Calculations on GeSiC₂ (P6̄m2, No. 187) with r2SCAN+rVV10 yield a theoretical band gap of 1.77 eV.

Calculations on MgZn3Te4 (P-42m) (on the lattice of MnZn3Te4) with HSE06 hybrid DFT yield a theoretical band gap of 2.31 eV. Experiment gives unstrained MgZn3Te4 (alloy, F-43m) a band gap of 2.4 eV (UV-vis-NIR transmittance).

Calculations on CaIn₂S₃O (Cm, No. 8) with DD-r2SCANH yield a theoretical band gap of 3.15 eV.

With r2SCAN+rVV10, we obtain for SnFBr (P2₁/m, No. 11) a theoretical band gap of 2.84 eV.

With HSE06 hybrid DFT, we obtain for Cd₄Zn₂Se₂Te₃S (P1, No. 1) (+1% biaxial strain in the (100) plane) a theoretical band gap of 1.61 eV.

Calculations on Cd₂STe (P3m1, No. 156) with r2SCAN0 yield a theoretical band gap of 1.76 eV.

Calculations on VPd2 (Immm) (-2.4% uniaxial strain along [001], other dimensions held) with HSE12s yield a theoretical band gap of 0.00 eV.

Calculations on Mg₆AuZn (I4/mmm, No. 139) with HSE06 hybrid DFT yield a theoretical band gap of 0.00 eV.